V2WMo (space group Fm-3m), at 6 GPa; PBEsol; electronic DOS in a window of about ±0.2 eV centered on the Fermi energy: 0.673 states/eV per atom; mean Fermi speed: 6.600 10⁵ m/s
Ta2Te (space group P4/nmm); HSE06+D3(BJ) (remark: without LO-TO splitting); ω_max(Γ): 197 cm^-1
Ag3AuCu2Sn2 (space group Amm2); r²SCAN; E_f: 0.07 eV per atom
Sr3AgPd2Zn3Ga3 (space group Cm); PET-MAD-S 1.6 (machine-learned potential); volume: 23.1 Å3/atom
Na2YSbTe4 (space group P2/m); evGW0@r²SCAN; computed band gap E_g: 1.62 eV
In2Te5 (space group I4/m), -4.5% (001) biaxial strain; HSE12s; computed smallest valence-to-conduction band gap at the same k-point: 1.389 eV; strain-induced change in total energy: 17.27 meV atom⁻¹; avg. in-plane stress (+ = tension): -2.085 GPa
ScGeSb (space group P4/nmm); PET-OMat-S (machine-learned potential); lowest zone-center optical phonon frequency (negative if imaginary): 67.27 cm^-1
defect chalcopyrite ZnAl2Se4; GW (G0W0@PBEsol); computed smallest valence-to-conduction band gap at the same k-point: 3.497 eV [measured: band gap 3.52 eV (13 K, optical energy gap)]
MoCo2 (space group Immm), +1% (001) biaxial strain; r²SCAN; electronic DOS in a window of about ±0.2 eV centered on the Fermi energy: 0.799 states/eV per atom; mean Fermi speed: 3.530 10⁵ m/s; DOS spin polarization near E_F: -36.62 %; largest atomic spin magnetic moment: 1.444 μB; strain-induced change in total energy: 3.030 meV atom⁻¹; avg. in-plane stress (+ = tension): 3.910 GPa
Hf2Zr4B3C (space group C2); PBEsol (remark: doubtful: it relaxed to a cell whose proportions differ from the given one's by over 8%); volume: 16.1 Å3/atom
Cu2ZnTiS2Se2 (space group Fmm2); PBEsol; volume: 19.8 Å3/atom
Ag3In (space group P-6m2); N12-SX; electronic DOS in a window of about ±0.2 eV centered on the Fermi energy: 0.181 states/eV per atom
ZnHg2Cu3 (space group P-3m1); PET-OMat-S (machine-learned potential) (remark: without LO-TO splitting); ω_max(Γ): 162 cm^-1
Te (space group P3121); r²SCAN; lowest zone-center optical phonon frequency (negative if imaginary): 81.53 cm^-1
In8P7As (space group F-43m); PBEsol; single-crystal elastic constant C44: 42.13 GPa; Poisson's ratio (Hill): 0.292; Vickers hardness (empirical model): 4.765 GPa; polycrystalline P-wave velocity: 4.690 km/s; aggregate shear-wave velocity V_S: 2.542 km/s; θ_D from the mean sound velocity: 286.1 K
NiAs-type NbS, -3% (10-10) biaxial strain; r²SCAN; unit cell dimension c: 6.429 Å; ρ_calc: 6.841 g/cm³; average nearest-neighbor distance ⟨d_NN⟩: 2.492 Å; min. Nb–1NN distance: 2.492 Å; maximum first-shell bond length around niobium: 2.501 Å; strain perpendicular to the (10-10) plane: 3.267 % [measured: unstrained NbS (NiAs type, P63/mmc): a = 3.32, c = 6.46 Å (with excess S, X-ray powder diffraction)]
InAl3As4 (space group Pmm2); HSE06; volume: 24.2 Å3/atom
AlB2-type CaSi2 (space group P6/mmm), at 5 GPa; HSE06; computed band gap E_g: 0.00 eV [measured: CaSi2 (Cc type, tetragonal) at ambient pressure: band gap 0 eV (a metal, no gap)]
InGaS3 (space group Cmc2_1); PBEsol+D3(BJ); E_f: -0.75 eV per atom
Bi3ScS3Te3 (space group Pm); MS-B86bl (remark: doubtful: it includes the strain energy of another functional's geometry); E_f: -0.58 eV per atom
Ca4AsSeSCl (space group I-4m2); PBEsol; volume: 24.3 Å3/atom
brookite TiO2 (space group Pbca), +4.5% shear strain between [100] and [001]; CHGNet 0.3.0 (machine-learned potential); lowest zone-center optical phonon frequency (negative if imaginary): 86.09 cm^-1
LuAlSi2O7 (space group C2); PBEsol (remark: without LO-TO splitting); ω_max(Γ): 999 cm^-1
TiIrPt2 (space group P4/mmm); HSE06; computed band gap E_g: 0.00 eV